First-principles data

[HSEsol+SOC] Cu3AsTe2Se2 [No. 5], +1% uniaxial strain along [001]: calculated band gap = 0.00 eV
[DFT (LDA)] CaAg3Si2 [No. 65]: volume = 17.7 Å³ per atom
[DFT-PBEsol] YAu2Al3 [No. 191]: energy of formation = -0.63 eV per atom
[GW (G0W0@PBE)] Ba2SrO3 [No. 164]: calculated band gap = 3.73 eV
[DFT (LDA)] TaC (tantalum monocarbide) [No. 189]: density of states within about 0.4 eV of the Fermi level = 0.581 states/eV per atom
[mTASK] 4H-silicon carbide, -0.5% biaxial strain in the (11-20) plane: calculated smallest direct gap = 4.264 eV [lab value: unstrained SiC (cubic, F-43m): smallest direct gap 6.0 eV (300 K)]
[HSE03] Sn2Si3Se6 [No. 5]: volume = 24.1 Å³ per atom
[PBEsol+DMFT] BaNi2Ti2O7 [No. 139] (remark: not the ground state): calculated band gap = 1.50 eV
[sX-LDA] ordered Ga0.25Al0.75N [No. 115], -1.2% biaxial strain in the (001) plane: calculated smallest direct gap = 4.364 eV [lab value: Ga0.25Al0.75N (alloy, wurtzite, P63mc): band gap 5.25 eV (film, 300 K, deep-UV photoluminescence)]
[PBEsol+SOC] Ba3CoO6 [No. 12]: net moment = 0.30 μB per atom
[PET-MAD-S 1.6 (machine-learned potential)] Hf2BC [Amm2]: energy of formation = -0.61 eV per atom
[AM05] BaSr2CaSe2S2 [P2/m] (remark: doubtful): mean electron mass = 0.40 electron masses